Simulation summary

compound; symmetry; system; theory; remark; mean atomic volume [Å3/atom]; experimental value
CoCsS2; #71; -; PBEsol; -; 25.8; -
Ti6NiIn; Pm-3; at 1.5 GPa; r²SCAN+SOC; -; 16.1; -
GaBa; #2; -; PBEsol; -; 31.6; -
AlCu3Ag3; #160; -; r2SCAN; -; 14.6; -
CdAuKS2; #13; -; r2SCAN; -; 26.2; -
HgCuBrI; P3m1; -; PET-OMat-S (machine-learned potential); -; 33.2; -
scheelite hafnium germanate; -; -; PBEsol; -; 10.2; volume = 10.34 Å³/atom (diffraction)
Nb3Ru4In; R-3m; +1.5% biaxial strain in the (0001) plane; r2SCAN; -; 16.1; -
NbWMn2; P4/mmm; P4/mmm order with 33% unlike pairs; MACE-MPA-0 (machine-learned potential); -; 13.9; -
cesium hexafluorostannate; #225; -; PET-MAD-S 1.6 (machine-learned potential); -; 21.3; -
Cd2Zn4Mo; #139; -; r2SCAN; -; 17.7; -
CdKRbO2; #107; +1.5% (001) biaxial strain; HSE06; -; 24.1; -
TiZrAs2Se2; #12; -; PBEsol; -; 18.7; -
germanium disulfide; #122; uniaxial strain ε = +3% along [001]; HSE06; -; 24.6; unstrained GeS2 (I-42d): volume = 22.88 Å³/atom (diffraction)
IrTa; #51; -; r2SCAN; -; 15.8; volume = 15.47 Å³/atom (diffraction)
Mn2HfBa3O9; #156; -; HSE06; -; 12.5; -
tellurium trioxide; #114; -; r²SCAN+D3(BJ); -; 11.9; TeO3 (R-3c): volume = 11.27 Å³/atom (diffraction)
Ni3Ti; #59; -; BEEF-vdW; -; 12.0; Ni3Ti (P63/mmc): volume = 11.67 Å³/atom (diffraction)
chlorine; #64; -; r²SCAN+D3(BJ); doubtful; 26.0; volume = 28.86 Å³/atom (113 K, diffraction)
BeHgCuTe3; Imm2; -; r2SCAN; -; 27.1; -
Al2Ga4N5P; #8; -; r2SCAN; -; 12.4; -
VRbOCl4; #5; -; rev-vdW-DF2; -; 24.2; -
calcium metatantalate; #123; -; SevenNet-l3i5 (machine-learned potential); -; 13.8; CaTa2O6 (Pnma): volume = 12.41 Å³/atom (diffraction)
Ge2S3Se; Cm; -; rVV10; -; 26.9; -